[GGA-PBEsol] RuWO₅ in Amm2, No. 38: density of states within about 0.2 eV of the Fermi energy = 0.244 states/eV per atom
[GGA-PBEsol] hcp Ni in P63/mmc: density of states within about 0.2 eV of the Fermi energy = 1.930 states/eV per atom, spin polarization around the Fermi energy = -83.33 %, largest on-site spin moment = 0.691 μB; vs experimental value: Ni (Fm-3m): ordered moment 0.6 μB (for Ni, reduced to saturation at 0 K)
[r2SCAN+rVV10] ordered W₀.₂₅Mo₀.₇₅O₃ in Pm, No. 6, +0.5% biaxial strain in the (001) plane: average electron effective mass = 1.02 m0
[GGA-PBEsol] olivine LiFePO₄, +1% biaxial strain in the (001) plane (remark: doubtful: the gap is so narrow that the bands may be crossed or inverted): theoretical E_gap = 0.13 eV
[PBE+D3(BJ)] WMoP2Cl2 in P-6m2, at 6 GPa: dilatation ΔV/V = -7.090 %
[PBEsol0] CsGeClI₂ in Pmmm, No. 47: theoretical lowest direct band-gap energy E_dir = 3.349 eV
[HSE06@PBE] AlGa₂P₃ in P3m1, No. 156: theoretical lowest direct band-gap energy E_dir = 2.808 eV
[PET-OMAD-S (machine-learned potential)] BaGa₂As₂ in P2₁/c, No. 14, at 4.5 GPa: volume per atom = 22.9 Å³/atom; vs experimental value: BaGa2As2 (P21/c) at ambient pressure: volume 25.62 Å³/atom (200 K, diffraction)
[GGA-PBEsol] L12 Fe₃Au: density of states within about 0.2 eV of the Fermi energy = 0.960 states/eV per atom, average band velocity magnitude at EF = 3.608 10⁵ m/s, spin polarization around the Fermi energy = -66.82 %, Voigt–Reuss–Hill shear modulus = 72.83 GPa, polycrystalline Young's modulus (Hill) = 193.3 GPa, C11 = 236.4 GPa
[rVV10] 3R-InSe, +1% biaxial strain in the (0001) plane: ΔE vs. the undeformed cell = 1.315 meV/atom, mean biaxial stress (tension positive) = 0.672 GPa
[rev-vdW-DF2] ordered MoS₀.₇₅Te₁.₂₅ in Cm, No. 8, -0.75% uniaxial strain along [100]: volume per atom = 22.5 Å³/atom
[GGA-PBEsol] WZn3 in Pm-3m: bulk modulus B = 169 GPa
[GGA-PBEsol] NaCr₂S₄ in P2/m, No. 10: ΔHf = -0.81 eV atom⁻¹
[r2SCAN meta-GGA] YRu3SnSi in P-6m2, +3.6% biaxial strain in the (0001) plane: theoretical E_gap = 0.00 eV
[GGA-PBE] Ru₂IrNiSi₈ in R3m, No. 160, at 5 GPa: density of states within about 0.4 eV of the Fermi energy = 0.377 states/eV per atom
[MACE-MPA-0+D3(BJ) (machine-learned potential)] InGa3S4 in P3m1, +3% uniaxial strain along [1-100]: volume per atom = 23.5 Å³/atom
[GGA-PBEsol] c-Zr₃N₄ in I4̄3d, No. 220: volume per atom = 10.8 Å³/atom; vs experimental value: volume 10.94 Å³/atom (diffraction)
[r2SCAN+rVV10] Mo2GaC MAX phase in P63/mmc: density of states within about 0.2 eV of the Fermi energy = 0.536 states/eV per atom
[r2SCAN meta-GGA] β-WB, +0.75% uniaxial strain along [001]: volume per atom = 10.4 Å³/atom; vs experimental value: unstrained WB (I41/amd): volume 10.27 Å³/atom (diffraction)
[r2SCAN meta-GGA] CdZn2Te3 in C2221, +2.25% biaxial strain in the (100) plane: maximum first-shell bond length around zinc = 2.685 angstrom, εzz (z normal to the (100) plane) = -2.696 %
[GGA-PBE] Ag₃Cu₃Sn₂ in R3m, No. 160: cell parameter a = 4.594 angstrom, cell length c = 22.52 angstrom, volumetric mass density = 9.099 g/cm3, average nearest-neighbor distance = 2.758 angstrom
[GGA-PBE] Cd₄Al₆O₁₂S in I4̄3m, No. 217, -3% uniaxial strain along [111], other dimensions held: average electron effective mass = 0.38 m0
[GGA-PBEsol] La₃Au in P6₃/mmc, No. 194: ΔHf = -0.28 eV atom⁻¹
[rigid-ion Morse (force field)] GeTi₃O₈ in R3m, No. 160, +1.2% biaxial strain in the (0001) plane: ΔE vs. the undeformed cell = 3.213 meV/atom, mean biaxial stress (tension positive) = 1.886 GPa